crystal	space group	system	theory	calculated band gap [eV]	measured
Ni4Co	I4/m, #87	(001) surface, 6.9 Å thick	DFT (r2SCAN)	0.00	-
MoVN2	P-6m2, #187	(11-20) surface, 4.2 Å thick	HSE12s	0.00	-
ordered Cd0.75Zn0.25O	Cmmm, #65	-	hybrid DFT (HSE06)	0.70	Cd0.75Zn0.25O (alloy, Fm-3m): optical gap 2.8 eV
Zn2Ca2PbSrS6	Amm2, #38	-	GLLB-SC	3.92	-
Ru2MoHf3	-	(110)-oriented film, with a thickness of about 11 Å	hybrid DFT (HSE06)	0.00	-
UCaBa2O6	P21/c, #14	(010) surface, 12.2 Å thick	hybrid DFT (HSE06)	3.41	-
AlTi4SiN2	P-6m2, #187	(11-20) surface, 5.9 Å thick	hybrid DFT (HSE06)	0.00	-
Hg2SiTe4	I-42m, #121	(101) surface, 11.1 Å thick	hybrid DFT (HSE06)	1.82	-
PdSbF6	Fm-3m	(001) surface, 4.2 Å film	HISS	0.00	-
GaZr3O	Cmcm, #63	(100) surface, 3.5 Å thick	DFT-PBEsol	0.00	-
AlMoHf6	I4/mmm, #139	(100) surface, 9.0 Å thick	HSEsol	0.00	-
Tl2PdCl6	Fm-3m, #225	-	rSCAN	1.47	-
zinc(II) selenide	Cmc21, #36	-	PBE0	3.01	ZnSe (F-43m): band gap 2.58 eV (298 K)
TaInO3	C2/m, #12	-	HISS	2.35	-
Rh4TiMg3	R-3m, #166	(11-20) surface, 4.3 Å thick	r2SCAN+D3(BJ)	0.00	-
IrKCs2H6	Fm-3m, #225	(110) surface, 12.4 Å thick	hybrid DFT (HSE06)	2.82	-
IrPtNi3Al5	P4mm	(110) surface, 8.2 Å film	hybrid DFT (HSE06)	0.00	-
In2Zr6N	Fm-3m, #225	(111) surface, 20.6 Å thick	DFT (r2SCAN)	0.00	-
ordered ZnS0.4Se0.2Te0.4	R3m, #160	-	HISS+SOC	1.31	-
bismuth cobaltite	Pnma, #62	-	DFT (LDA)	0.00	BiCoO3 (tetragonal perovskite, P4mm): band gap 1.7 eV (powder, soft X-ray emission and absorption)
Pd7V5	C2/m, #12	(110) surface, 10.3 Å thick	optPBE-vdW	0.00	-
BaIr2Sn2	P4/nmm	(100) surface, 6.8 Å film	hybrid DFT (HSE06)	0.00	-
Co4AsP3S4	Cm, #8	-	hybrid DFT (HSE06)	1.03	-
K3OBr	P4/mbm, #127	(100) surface, 18.2 Å thick	hybrid DFT (HSE06)	1.51	-
PtSeTe	P21/m, #11	-	AM05	0.00	-
Cu2AgLa8	C2/m, #12	(110) surface, 5.0 Å thick	hybrid DFT (HSE06)	0.00	-
SnBa2Te3	C2/c, #15	(001) surface, 4.5 Å thick	HISS	1.49	-
ZnMg2O3	Ama2, #40	(010) surface, 4.0 Å thick	HISS	4.33	-
InNi2Zr2Sb	I-42d, #122	-	hybrid DFT (HSE06)	0.58	-
ZrSe2Br2	P-1	-	HSEsol	2.02	-
B2CS	I-42d, #122	-	DFT (LDA)	1.21	-
beta-thorium disilicide	-	(10-11) surface, 10.7 Å thick	hybrid DFT (HSE06)	0.00	bulk ThSi2 (β, P6/mmm): band gap 0 eV (a metal, no gap)